First-principles data

ZrSeTe, sheet by GGA-PBE -> ⟨d_NN⟩ 2.788 Å, thickness excluding van der Waals radii 3.539 Å, a 3.815 Å, mean Zr-site bond distance (CN = 6) 2.830 Å
ordered CdSe0.5Te0.5 (space group P3m1, No. 156), (11-20) in-plane biaxial strain of -1% by Stillinger-Weber (force field) -> strain energy E_s 1.719 meV atom⁻¹, average in-plane normal stress (+ tensile, − compressive) -0.901 GPa
Ti3ReS8 (space group P-6m2, No. 187), 0.5 GPa by GFN1-xTB (tight binding) (remark: doubtful: it relaxed to a cell whose proportions differ from the given one's by over 8%) -> DOS within ~0.4 eV of E_F 0.659 states/eV per atom
sigma-Ni2P2O7, (001) in-plane biaxial strain of -1% by HSEsol (remark: not the ground state) -> highest spin moment of any atom 1.752 μB
SnGe2Te3 (space group P4/mmm, No. 123), 8 GPa by PET-OMat-S (machine-learned potential) -> mean atomic volume 25 Å³/atom
W2CrO9 (space group Cmmm, No. 65) by PET-OMAD-S (machine-learned potential) (remark: without LO-TO splitting) -> highest-frequency Γ mode without LO–TO splitting 907 cm-1
CoCu (space group Pm-3m, No. 221), 10 GPa by r2SCAN+rVV10 -> magnetic moment per atom 0.8 μB per atom
Al2Zr2O7 (space group C2/m, No. 12) by r²SCAN -> minimum first-shell distance around Al 1.721 Å, longest Al bond length in the first coordination shell 1.829 Å
InB2N3 (space group P3m1, No. 156) by GGA-PBEsol (remark: doubtful) -> stiffness matrix element C44 96.75 GPa, Poisson's ratio from the Hill-averaged bulk and shear moduli 0.301, aggregate compressional wave velocity V_P 8.097 km/s, S-wave velocity of the polycrystalline material 4.323 km/s, θ_D from elastic constants 700.2 K
CoRuTa4 (space group P4/mmm) by AM05 -> DOS at the Fermi level 1.066 states/eV per atom, spin polarization P close to the Fermi level -9.00 %, highest spin moment of any atom 0.153 μB
GaAlN2 (space group P4/mmm), +1.6% biaxial strain in the (001) plane by GGA-PBEsol -> minimum optical phonon frequency ω_min at the Γ point (imaginary modes negative) 204.5 cm-1, average ε_∞ 6.644, zero-frequency electronic refractive index (directional average) 2.578; vs experiment: Al0.5Ga0.5N (alloy, P63mc): electronic permittivity = 4.4 (film, in the basal plane, infrared ellipsometry)
h-BN (space group P63/mmc, No. 194), (0001) in-plane biaxial strain of +0.75% by rev-vdW-DF2 -> out-of-plane strain normal to (0001) 0.127 %
InVO4 (space group I41/a) by PW91 -> mean atomic volume 11 Å³/atom; vs experiment: InVO4 (Cmcm): volume = 13.53 Å³/atom (diffraction)
Ge3Cl8 (space group P21/c, No. 14), under uniaxial strain of -0.8% in the [010] direction by DFT-LDA -> orientationally averaged effective hole mass (harmonic average) 1.368 m_e
rock-salt InN by PW91 (remark: without LO-TO splitting) -> highest-frequency Γ mode without LO–TO splitting 251 cm-1; vs experiment: InN (F-43m): highest zone-centre phonon = 457 cm⁻¹ (film, Raman scattering)
bcc Fe (space group Im-3m) by r2SCAN+rVV10 -> DOS within ~0.2 eV of E_F 0.741 states/eV per atom, average Fermi velocity 4.433 10⁵ m/s, spin polarization P close to the Fermi level -67.25 %, highest spin moment of any atom 2.689 μB, free-carrier plasma energy averaged over all directions 6.926 eV, directionally averaged resistivity–mean free path product 6.605 10⁻¹⁶ Ω m²; vs experiment: ordered moment = 2.2 μB (bcc, for Fe, 0 K, neutron diffraction), plasma energy = 3.94 eV (from infrared Drude fit, optical)
rutile-type PdF2 (space group P42/mnm, No. 136) by DFT-LDA -> calculated energy band gap 0.0 eV
ScIn2GaN4 (space group P3m1, No. 156), +2.4% equibiaxial strain in (0001), other strain components zero by GLLB-SC -> calculated E_g^dir 1.517 eV
TaNbV2O10 (space group Pm, No. 6), +2.4% equibiaxial strain in (100), other strain components zero by r²SCAN -> minimum optical phonon frequency ω_min at the Γ point (imaginary modes negative) -64.59 cm-1, average ε_∞ 5.026, zero-frequency electronic refractive index (directional average) 2.242
ordered WS0.75Se1.25 (space group P3m1, No. 156), (0001) in-plane biaxial strain of -3% by PBE+D3(BJ) -> out-of-plane strain normal to (0001) 1.110 %
NiHgSn4 (space group P4/mmm), at 6 GPa by GGA-PBE -> mean atomic volume 23 Å³/atom
face-centered cubic Li by AM05 -> stiffness matrix element C44 12.71 GPa, Poisson's ratio from the Hill-averaged bulk and shear moduli 0.300; vs experiment: Li (bcc, Im-3m): Poisson's ratio = 0.359
HfTa2C2Si (space group P-3m1, No. 164) by MACE-MPA-0 (machine-learned potential) -> K_0 198 GPa
RuCoPtSi6 (space group P3m1) by GGA-PBEsol -> DOS within ~0.2 eV of E_F 0.364 states/eV per atom
TaTi3Si4 (space group Pmmm, No. 47) by PET-OMAD-S (machine-learned potential) -> minimum optical phonon frequency ω_min at the Γ point (imaginary modes negative) -41.11 cm-1
ZrTi2NbO8 (space group P-1, No. 2) by r2SCAN+rVV10 (remark: doubtful) -> DOS within ~0.4 eV of E_F 0.296 states/eV per atom, spin polarization P close to the Fermi level 68.17 %
MnNi3 (space group P4/mmm), -1.6% uniaxial strain along [001] by PET-OMat-S (machine-learned potential) -> mean atomic volume 11 Å³/atom; vs experiment: unstrained MnNi3 (Pm-3m): volume = 11.60 Å³/atom (diffraction)
ordered Sn0.25Si0.25Ge0.5 (space group I-42d, No. 122), +3% equibiaxial strain in (001), other strain components zero by PET-OMAD-S (machine-learned potential) -> strain energy E_s 17.58 meV atom⁻¹, average in-plane normal stress (+ tensile, − compressive) 3.575 GPa
Ge, sheet by PBE+D3(BJ) -> WF 4.7 eV
Ti2SiO6 (space group C2, No. 5), under uniaxial strain of -1% in the [001] direction by r²SCAN (remark: doubtful) -> orientationally averaged effective hole mass (harmonic average) 2.232 m_e
ordered AlP0.75As0.25 (space group Cm, No. 8) by GGA-PBEsol (remark: without LO-TO splitting) -> highest-frequency Γ mode without LO–TO splitting 430 cm-1
InScZnO4 (space group R3m, No. 160), uniaxially strained by +2% along [11-20], zero transverse strain by GGA-PBEsol -> orientationally averaged effective hole mass (harmonic average) 1.963 m_e